{"compound": "BaSnO2", "space_group": "P4/nmm, No. 129", "method": "GW (G₀W₀@PBE)", "computed bandgap [eV]": 2.31}
{"compound": "ordered Cd0.25Zn0.75Se", "space_group": "P3m1, No. 156", "system": "in the CdZn3S4 lattice", "method": "HSE06@PBE", "computed bandgap [eV]": 2.14, "lab value": "Cd0.25Zn0.75Se (alloy, F-43m): band gap 2.46 eV (film, 15 K, photoluminescence)"}
{"compound": "MoAlB MAB phase", "system": "at p = 5 GPa", "method": "SCAN", "computed bandgap [eV]": 0.00, "lab value": "MoAlB (Cmcm) at ambient pressure: band gap 0 eV (a metal, no gap)"}
{"compound": "NbN", "space_group": "P63/mmc, No. 194", "system": "in the HfN lattice", "method": "PBE", "computed bandgap [eV]": 0.00, "lab value": "unstrained NbN (δ, cubic, Fm-3m): band gap 0 eV (a metal, no gap)"}
{"compound": "ordered In0.25Ga0.75S", "space_group": "P3m1, No. 156", "system": "(0001)-plane biaxial strain: +2%", "method": "vdW-DF-cx", "computed bandgap [eV]": 0.96}
{"compound": "CdI2-type MgI2", "space_group": "P-3m1", "system": "-0.8% biaxial strain in the (0001) plane", "method": "HSE03", "computed bandgap [eV]": 4.27}
{"compound": "Ge5C3", "space_group": "Amm2, No. 38", "system": "at p = 15 GPa", "method": "rVV10", "computed bandgap [eV]": 0.00}
{"compound": "Sn2S3Se", "space_group": "Pmc21", "system": "+1% uniaxial strain along [010]", "method": "HSE06@PBE", "computed bandgap [eV]": 1.33}